Simulation summary

Calculations on Sr2La2O5 (Cmcm) with r²SCAN with independent particles and HSE06's gap yield a Abbe number of 36.4.
With r²SCAN with independent particles and HSE06's gap, we obtain for Bi2Si3O9 (P63/m) a Abbe number of 41.4, a spread of the onset of absorption between polarisations of 0.05 eV, an electronic permittivity by independent particles of 3.26, a limiting solar efficiency of a film 500 nm thick of 0.0 % and an absorption coefficient at 589 nm of 0.00 per μm.
With r²SCAN with independent particles and HSE06's gap, we obtain for wurtzite-derived Mg2PN3 a Abbe number of 44.1, a spread of the onset of absorption between polarisations of 0.46 eV, an electronic permittivity by independent particles of 3.82, a limiting solar efficiency of a film 500 nm thick of 0.0 % and an absorption coefficient at 589 nm of 0.00 per μm.
With an independent-particle absorption spectrum (r²SCAN+rVV10, shifted to G0W0's gap), we obtain for sphalerite zinc monoselenide a Abbe number of 13.2, a photon energy at which absorption reaches 1 per μm of 2.84 eV, a long-wave birefringence by independent particles of 0.000, a spread of the onset of absorption between polarisations of 0.00 eV, a long-wave refractive index by independent particles of 2.41 and an electronic permittivity by independent particles of 5.83. As measured, it has a refractive index of 2.6 (cubic, single crystal, at 633 nm) and an electronic permittivity of 5.9.
With r²SCAN with independent particles and HSE06's gap, we obtain for Au2(SeO3)2(SeO4) (Cmc21) a Abbe number of 18.9, a spread of the onset of absorption between polarisations of 0.30 eV, an electronic permittivity by independent particles of 4.08, a limiting solar efficiency of a film 500 nm thick of 2.4 % and an absorption coefficient at 589 nm of 0.00 per μm.
Calculations on Y3GaO6 (Cmc21) with r²SCAN with independent particles and HSE06's gap yield a Abbe number of 46.4, a spread of the onset of absorption between polarisations of 0.19 eV, an electronic permittivity by independent particles of 3.63, a limiting solar efficiency of a film 500 nm thick of 0.0 % and an absorption coefficient at 589 nm of 0.00 per μm.
Calculations on Nd2CdO2Se2 (P42/nmc) with r²SCAN with independent particles and HSE06's gap yield a Abbe number of 13.5, a spread of the onset of absorption between polarisations of 0.39 eV, an electronic permittivity by independent particles of 5.78, a limiting solar efficiency of a film 500 nm thick of 3.7 % and an absorption coefficient at 589 nm of 0.00 per μm.
Calculations on alpha-BIBO (C2) with r²SCAN with independent particles and HSE06's gap yield a Abbe number of 41.3, a spread of the onset of absorption between polarisations of 0.33 eV, an electronic permittivity by independent particles of 3.14, a limiting solar efficiency of a film 500 nm thick of 0.0 % and an absorption coefficient at 589 nm of 0.00 per μm. Experiment gives BiB3O6 (C2) an electronic permittivity of 2.9 (monoclinic, single crystal, along b, 300 K, polarized IR reflectivity).
With r²SCAN+rVV10 with independent particles and HSE06's gap, we obtain for Mg2GeSiN4 (Pc) a Abbe number of 38.7, a spread of the onset of absorption between polarisations of 0.25 eV, an electronic permittivity by independent particles of 4.12, a limiting solar efficiency of a film 500 nm thick of 0.0 % and an absorption coefficient at 589 nm of 0.00 per μm.
With r²SCAN with independent particles and HSE06's gap, we obtain for CaY2Ge4O12 (Cmme) a Abbe number of 50.1, a spread of the onset of absorption between polarisations of 0.19 eV, an electronic permittivity by independent particles of 3.12, a limiting solar efficiency of a film 500 nm thick of 0.0 % and an absorption coefficient at 589 nm of 0.00 per μm.
Calculations on barium aluminum borate difluoride (P-62c) with r²SCAN with independent particles and HSE06's gap yield a Abbe number of 82.8, a spread of the onset of absorption between polarisations of 0.06 eV, an electronic permittivity by independent particles of 2.61, a limiting solar efficiency of a film 500 nm thick of 0.0 % and an absorption coefficient at 589 nm of 0.00 per μm.
With r²SCAN+U with independent particles and r²SCAN+U's gap, we obtain for double perovskite Ba2NiMoO6 a Abbe number of 8.4, an electronic permittivity by independent particles of 5.79, an absorption coefficient at 589 nm of 0.00 per μm and a limiting solar efficiency of a film 30 nm thick of 2.28 %.
With r²SCAN with independent particles and HSE06's gap, we obtain for cubic barium zirconium oxide a Abbe number of 36.5, a spread of the onset of absorption between polarisations of 0.00 eV, an electronic permittivity by independent particles of 4.14, a limiting solar efficiency of a film 500 nm thick of 0.0 % and an absorption coefficient at 589 nm of 0.00 per μm. In the lab, it shows an electronic permittivity of 4.
With r²SCAN with independent particles and HSE06's gap, we obtain for Cs4KLiGa2F12 (R-3m) a Abbe number of 95.1, a spread of the onset of absorption between polarisations of 0.09 eV, an electronic permittivity by independent particles of 2.20, a limiting solar efficiency of a film 500 nm thick of 0.0 % and an absorption coefficient at 589 nm of 0.00 per μm.
Calculations on InGaS3 (P61) with r²SCAN+rVV10 with independent particles and HSE06's gap yield a Abbe number of 15.1, a spread of the onset of absorption between polarisations of 0.08 eV, an electronic permittivity by independent particles of 5.64, a limiting solar efficiency of a film 500 nm thick of 2.1 % and an absorption coefficient at 589 nm of 0.00 per μm.
Calculations on MgMnSiO4 (Pnma) with r²SCAN+U with independent particles and r²SCAN+U's gap yield a Abbe number of 44.7, a spread of the onset of absorption between polarisations of 0.60 eV, an electronic permittivity by independent particles of 3.03, an absorption coefficient at 589 nm of 0.00 per μm and a limiting solar efficiency of a film 50 nm thick of 0.0 %.
Calculations on AgBiW2O8 (C2/m) with r²SCAN with independent particles and HSE06's gap yield a Abbe number of 23.4, a spread of the onset of absorption between polarisations of 0.16 eV, an electronic permittivity by independent particles of 4.91, a limiting solar efficiency of a film 500 nm thick of 0.0 % and an absorption coefficient at 589 nm of 0.00 per μm.
With r²SCAN with independent particles and HSE06's gap, we obtain for spinel ZnIn2O4 (Fd-3m) a Abbe number of 22.0, a spread of the onset of absorption between polarisations of 0.00 eV, an electronic permittivity by independent particles of 3.84, a limiting solar efficiency of a film 500 nm thick of 1.8 % and an absorption coefficient at 589 nm of 0.00 per μm.
With r²SCAN with independent particles and HSE06's gap, we obtain for ZnInAlO4 (Cmcm) a Abbe number of 36.6, a spread of the onset of absorption between polarisations of 0.79 eV, an electronic permittivity by independent particles of 3.39, a limiting solar efficiency of a film 500 nm thick of 0.2 % and an absorption coefficient at 589 nm of 0.00 per μm.
With r²SCAN+U with independent particles and r²SCAN+U's gap, we obtain for NiTe2O5 (Pnma) a Abbe number of 12.3, a spread of the onset of absorption between polarisations of 0.22 eV, an electronic permittivity by independent particles of 4.89, an absorption coefficient at 589 nm of 0.00 per μm and a limiting solar efficiency of a film 50 nm thick of 1.7 %.
Calculations on InSbBr6 (C2) with r²SCAN+rVV10 with independent particles and HSE06's gap yield a Abbe number of 11.6, a spread of the onset of absorption between polarisations of 0.00 eV, an electronic permittivity by independent particles of 4.87, a limiting solar efficiency of a film 500 nm thick of 1.4 % and an absorption coefficient at 589 nm of 0.00 per μm.
With r²SCAN with independent particles and HSE06's gap, we obtain for Mg2OsH6 (Fm-3m) a Abbe number of 33.8, a spread of the onset of absorption between polarisations of 0.00 eV, an electronic permittivity by independent particles of 4.73, a limiting solar efficiency of a film 500 nm thick of 0.0 % and an absorption coefficient at 589 nm of 0.00 per μm.
Calculations on Zn2SiO4 (R-3) with r²SCAN with independent particles and HSE06's gap yield a Abbe number of 53.0, a spread of the onset of absorption between polarisations of 0.08 eV, an electronic permittivity by independent particles of 2.78, a limiting solar efficiency of a film 500 nm thick of 0.0 % and an absorption coefficient at 589 nm of 0.00 per μm.
Calculations on YGaN2 (Pna21) with r²SCAN with independent particles and HSE06's gap yield a Abbe number of 20.2, a spread of the onset of absorption between polarisations of 0.59 eV, an electronic permittivity by independent particles of 5.52, a limiting solar efficiency of a film 500 nm thick of 0.6 % and an absorption coefficient at 589 nm of 0.00 per μm.